With PBE0, we obtain for alpha-Na2IrO3 (remark: the highest of several in any direction) a LO phonon at Γ of 628 cm⁻¹.
With vdW-DF-cx, we obtain for NaLiHSiB3O8 (P21/c) an isotropic shear modulus of 35.5 GPa, an isotropic Young's modulus of 87.4 GPa, an isotropic Poisson's ratio of 0.233, an elastic constant C11 of 118 GPa, an elastic constant C12 of 27.6 GPa and an elastic constant C13 of 11.0 GPa.
In the lab, UN (Fm-3m) shows a volume of 14.62 Å³/atom (diffraction). With PBE+D3, we obtain for UN (Fm-3m) a volume of 14.1 Å³/atom.
When Na2ZnSn2S6 (Fdd2) is measured, the volume is 25.28 Å³/atom (293 K, diffraction). With HSE06+D3, we obtain for Na2ZnSn2S6 (Fdd2) a volume of 24.2 Å³/atom.
Measurements on NdGaO3 (Pnma) find a smallest direct gap of 6.29 eV (generalized ellipsometry). With BEEF-vdW, we obtain for orthorhombic NdGaO3 (remark: 4f levels left out) a calculated least direct gap of 3.47 eV.
With PBEsol, we obtain for delafossite CuAlO2 (R-3m) a formation energy of -2.11 eV/atom.
With RPA, we obtain for L21 Pd2HfAl (structure from r2SCAN relaxation) a formation energy of -0.82 eV/atom.
When SiC (F-43m) is measured, the zone-centre TO phonon is 795 cm⁻¹ (cubic, CVD material with residual strain, Raman spectroscopy). Calculations on 3C-SiC (F-43m) with revPBE+D3 yield a TO phonon at Γ of 807 cm⁻¹.
In experiments on ZnSnAs2 (I-42d), a = 5.851, c = 11.704 Å (chalcopyrite, 298 K). Calculations on chalcopyrite ZnSnAs2 (I-42d) with PBE+D3 yield a lattice constant a of 5.857 Å and a lattice constant c of 11.766 Å.
As measured, Li2ZrF6 (P-31m) has a = 4.97, c = 4.66 Å. With RPBE, we obtain for Li2ZrF6 (P-31m) a lattice constant a of 5.180 Å and a lattice constant c of 4.779 Å.
In experiments on NiF2 (P42/mnm), the formation enthalpy is -652 kJ/mol (rutile). With PBE+D3, we obtain for rutile NiF2 (remark: D3 may have made this false) a formation energy of -1.68 eV/atom.
Measurements on Cr2GaC (P63/mmc) find a = 2.885, c = 12.606 Å (295 K, powder XRD). With HSEsol, we obtain for Cr2GaC (P63/mmc) a lattice constant a of 2.945 Å and a lattice constant c of 12.547 Å.
In experiments on ZrC (Fm-3m), the C44 is 159.3 GPa (cubic, single crystal, 298 K). Calculations on B1 ZrC with revPBE+D3 yield an elastic constant C33 of 512 GPa, an elastic constant C44 of 156 GPa and an elastic constant C66 of 156 GPa.
Calculations on Cu12Sb4S13 (I-43m) with revPBE yield a net magnetic moment of 0.06 μB/atom.
As measured, HfAl3 (I4/mmm) has a formation enthalpy of -148 kJ/mol (powder, 300 K, high-temperature direct drop calorimetry). Calculations on D023 HfAl3 (I4/mmm) with r2SCANh yield a formation energy of -0.46 eV/atom.
Measurements on HfGeO4 (I41/a) find a bulk modulus of 242 GPa (high-pressure angle-dispersive powder X-ray diffraction). Calculations on HfGeO4 (I41/a) with HSEsol yield a bulk modulus of 253 GPa.